Computed values

Crystal, Symmetry, System, Method, Remark, Result, experimental value
GeSi3, P3m1, -0.5% uniaxial strain along [0001], PBEsol, doubtful: the gap is so narrow that the bands may be inverted, hole conductivity effective mass (directional harmonic mean) 0.203 mₑ, -
BaSrCd4As4, "C2/m, No. 12", -, PBEsol, -, density 6.224 g/cm^3; mean nearest-neighbor separation 2.810 Å; lattice parameter a 16.86 Å; lattice parameter b 4.483 Å; cell length c 7.744 Å; β (conventional cell) 117.3 degrees, -
NiAgIr2, "P4/mmm, No. 123", -, LDA, doubtful, average Fermi velocity 3.085 10⁵ m/s, -
cubic Laves phase SrIr2, -, -, vdW-DF2, -, mean atomic volume 21.1 Å³ per atom, -
Mg3SbAs, C2/m, -, PBEsol, -, average distance between Sb and its 7 nearest neighbours 2.897 Å; average distance between As and its 7 nearest neighbours 2.823 Å, -
zinc-blende beryllium sulfide, "F-43m, No. 216", at 3 GPa, PBEsol, -, lattice parameter a 4.804 Å; density 2.461 g/cm^3; mean nearest-neighbor separation 2.080 Å; smallest first-neighbour distance of beryllium 2.080 Å; d_max from Be to its first coordination shell 2.080 Å; volume strain εV -2.876 %, "BeS (ZnS type, F-43m) at ambient pressure: density = 2.36 g/cm³; BeS (zincblende, F-43m) at ambient pressure: a = 4.85 Å (298 K)"
B2PSb, "R3m, No. 160", "+3% biaxial strain in the (0001) plane, other dimensions held", MACE-MPA-0+D3(BJ) (machine-learned potential), without LO-TO splitting, highest phonon wavenumber at q = 0 (without LO–TO splitting) 546 cm⁻¹, -
potassium lanthanum sulfide (KLaS2), "R-3m, No. 166", -, HSE06@PBE, -, calculated Eg 3.54 eV, "KLaS2 (R-3m): optical gap = 3.82 eV (at room temperature, from the photoluminescence excitation spectrum, on a lightly Eu-doped single crystal)"